First-principles data

According to r2SCAN+U, TiWO₄ (titanium tungsten oxide) (P2/m) has a V/N of 11.0 Å³/atom.
At the r2SCAN meta-GGA level, a Sc₃ZrRh₄SbTe₃(2 1 0) slab (P-43m) (remark: may be polar) shows a surface energy γ of 1.37 J m-2.
According to HSE06 hybrid DFT, Be₂WMoN₄ (beryllium tungsten molybdenum nitride) (Pmn2₁) has a computed electronic band gap of 1.68 eV.
At the r2SCAN meta-GGA level, La12GaSn2VO24 (R-3) shows a modulus of rigidity of 30 GPa and an elastic modulus of 82 GPa.
According to r2SCAN+rVV10, a neutral Cu vacancy in Cu2WTe4 (Pban) (Cu-rich) has a formation energy E_f of 1.05 eV.
At the r2SCAN meta-GGA level, PdTe₂ (palladium telluride) (Pa-3) shows a compression modulus of 76 GPa. When PdTe2 (trigonal layered CdI2-type, P-3m1) is measured, the bulk modulus is 59 GPa (powder, 300 K, high-pressure XRD).
According to r2SCAN+rVV10, AgHfF₇ (silver hafnium fluoride) (P2₁) has a calculated density of 6.10 g/cm3, a decomposition energy ΔEd (compound minus competing phases) of 99 meV/atom and an E_coh of 4.50 eV per atom.
At the r2SCAN+rVV10 level, BaAc₅Sb₂Te₃S (P4/mmm) shows a V/N of 36.9 Å³/atom.
According to r2SCAN meta-GGA, intermetallic Fe₁₀CoZn (P4/mmm) has a calculated density of 8.01 g/cm3, a decomposition energy ΔEd (compound minus competing phases) of 16 meV/atom, an E_coh of 4.44 eV per atom and a density of states at the Fermi energy of 0.56 per eV per atom.
According to HSE06 hybrid DFT, HfSi₂N₄ (P-3m1) has a computed lowest direct bandgap of 2.64 eV and a computed Eg (with SOC) of 2.06 eV.
According to r2SCAN+rVV10, ordered NiTe₁.₅Se₀.₅ (P6₃mc) has an E_f of -0.24 eV per atom.
According to r2SCAN meta-GGA, MnIr2Be (Fm-3m) has a V/N of 12.3 Å³/atom.
According to r2SCAN+U, CsFeTi2O6 (Immm) has a V/N of 14.8 Å³/atom.
At the r2SCAN+rVV10 level, BaLa₃Sb₃ (barium lanthanum antimonide) (R3c) shows a V/N of 34.1 Å³/atom.
At the r2SCAN meta-GGA level, HoBeGe (P63/mmc) (remark: 4f levels left out) shows a computed electronic band gap of 0.00 eV.
According to HSE06 hybrid DFT, AuTh₂Nb₃O₁₂ (gold thorium niobium oxide) (C2/c) has a computed electronic band gap of 3.34 eV.
At the r2SCAN meta-GGA level, CsTa₄WSi₁₀N₂₀ (Amm2) shows a modulus of rigidity of 46 GPa and an elastic modulus of 118 GPa.
At the DFT (PBEsol) level, the (20-21) surface of Mg32TeSe25S6 (P-6m2) shows a surface energy γ of 0.64 J m-2.
At the r2SCAN meta-GGA level, a (0001)-oriented surface of Ta₆In₃C₄ (tantalum indium carbide) (P-3m1) shows a WF of 4.19 eV.
According to r2SCAN meta-GGA, an intermetallic PtIn(10-10) slab (P6/mmm) has a WF of 4.24 eV.
At the r2SCAN meta-GGA level, RbUN2F (P4/mmm) shows a calculated density of 7.39 g/cm3, a decomposition energy ΔEd (compound minus competing phases) of 255 meV/atom and an E_coh of 5.16 eV per atom.
At the HSE06 hybrid DFT level, Cu₄GeO₄ (I-4m2) shows a magnetic moment per atom of 0.00 μB per atom.
According to r2SCAN meta-GGA, Hf₁₁Al₃B₁₆ (hafnium aluminum boride) (P-6m2) has a calculated density of 10.34 g/cm3, a decomposition energy ΔEd (compound minus competing phases) of 44 meV/atom, an E_coh of 6.90 eV per atom and a density of states at the Fermi energy of 0.22 per eV per atom.
According to r2SCAN+U, W(AsO₃)(AsO₄) (P2₁3) has a calculated density of 5.14 g/cm3 and a decomposition energy ΔEd (compound minus competing phases) of 95 meV/atom.
According to r2SCAN meta-GGA, intermetallic Ag₃Au₅In (C2/m) has a calculated density of 14.73 g/cm3, a decomposition energy ΔEd (compound minus competing phases) of 46 meV/atom, an E_coh of 3.20 eV per atom and a density of states at the Fermi energy of 0.26 per eV per atom.
At the r2SCAN meta-GGA level, an intermetallic RhAl(0 1 1) slab (Pnma) shows a WF of 4.58 eV.
According to DFT (PBEsol), Zr2Ir3AlGe (R3m) has a V/N of 16.9 Å³/atom.
At the r2SCAN meta-GGA level, HfTaSi₂ (hafnium tantalum silicide) (P2₁/m) shows a modulus of rigidity of 104 GPa and an elastic modulus of 264 GPa.
According to G0W0 from r2SCAN (with r2SCAN's spin-orbit coupling added), ordered In₀.₂Ga₀.₈N (P3m1) has a computed smallest direct gap from G0W0 with spin-orbit coupling of 1.47 eV and a computed minimum direct gap minus fundamental gap from G0W0 with spin-orbit coupling of 0.00 eV.
At the r2SCAN+rVV10 level, Zr₂C (zirconium carbide) (P-3m1) shows a calculated density of 6.20 g/cm3, a decomposition energy ΔEd (compound minus competing phases) of 72 meV/atom, an E_coh of 7.24 eV per atom and a density of states at the Fermi energy of 0.50 per eV per atom.
At the r2SCAN meta-GGA level, Mg11Fe4O15 (Immm) shows a maximum local magnetic moment of 3.42 Bohr magnetons, a saturation magnetization of 0.00 T and an energy gain of the FM state over the most stable alternative spin configuration of -12 meV per magnetic atom.
At the r2SCAN meta-GGA level, intermetallic Ac₂NiPdIn (Amm2) shows a Wulff-averaged surface energy of 0.86 J m-2, a Wulff area ratio A_{hkl}/A_total for the dominant form of 35 %, an equilibrium morphology flatness of 1.01, an equilibrium crystal shape (ECS) elongation of 1.09, a Wulff crystal sphericity of 0.94 and an energy of formation for a particle 5 nanometres in size of -0.410 eV per atom.